Simulation summary

* MgGe3O7 (P-1): HSE06 theoretical least direct gap 4.06 eV, theoretical band gap with spin-orbit coupling 3.99 eV
* defect chalcopyrite CdGa2S4: r²SCAN+rVV10 theoretical least direct gap 2.76 eV [experiment: smallest direct gap = 3.25 eV (thiogallate, 300 K, forbidden transition, optical)]
* CsIn2Al2Sb3Te2 (P-4m2): HSE06 theoretical least direct gap 1.19 eV, theoretical band gap with spin-orbit coupling 0.95 eV
* BaO2 (#62): r²SCAN+rVV10 theoretical least direct gap 4.06 eV
* Cu2ZnSiO4 (#122): HSE06 theoretical least direct gap 2.68 eV, density 4.50 g/cm³, energy above competing phases 62 meV/atom
* Cu2SiS3 (#5): HSE06 theoretical least direct gap 1.59 eV, density 3.88 g/cm³, energy above competing phases 37 meV/atom [experiment: Cu2SiS3 (Cc): band gap = 2.56 eV (powder); Cu2SiS3 (tetragonal): density = 3.63 g/cm³ (300 K, low-temperature allotrope)]
* Lu2TiO5 (#63): HSE06 theoretical least direct gap 4.87 eV
* CaCdHf2O6 (#148): HSE06 theoretical least direct gap 5.35 eV, density 7.53 g/cm³, energy above competing phases 13 meV/atom
* K2SnO3 (#62): HSE06 theoretical least direct gap 3.99 eV
* Ba3MoO6 (#14): r²SCANh theoretical least direct gap 3.49 eV, theoretical band gap with spin-orbit coupling 3.36 eV, density 5.98 g/cm³, energy above competing phases 24 meV/atom
* SbAs2I9 (P3): HSE06 theoretical least direct gap 2.49 eV
* Li2CdSnS4 (Pmn21): HSE06+D3 theoretical least direct gap 3.20 eV, theoretical band gap with spin-orbit coupling 3.18 eV, density 3.59 g/cm³, energy above competing phases 1 meV/atom [experiment: band gap = 3.26 eV (powder, diffuse reflectance), optical gap = 3.26 eV (diffuse-reflectance spectroscopy)]
* InNHF (#19): HSE06+D3 theoretical least direct gap 3.99 eV, theoretical band gap with spin-orbit coupling 3.48 eV, density 5.61 g/cm³, energy above competing phases -13 meV/atom
* BeAl2O4 (#74): HSE06 theoretical least direct gap 7.00 eV [experiment: BeAl2O4 (Pnma): band gap = 9.0 eV (approximate value)]
* Tb7As3Se6 (#162): HSE06 (remark: 4f levels left out) theoretical least direct gap 1.83 eV, theoretical band gap with spin-orbit coupling 0.64 eV
* PoTeO4 (#14): HSE06 theoretical least direct gap 3.07 eV